1. Zn2LiBO4 in Pmc21: DFT (r2SCAN) volume 9 Å³ per atom
2. MgNaBO3 in C2/m: DFT (r2SCAN) volume 10 Å³ per atom; vs experiment: MgNaBO3 (C2/c): volume 10.02 Å³/atom (295 K, diffraction)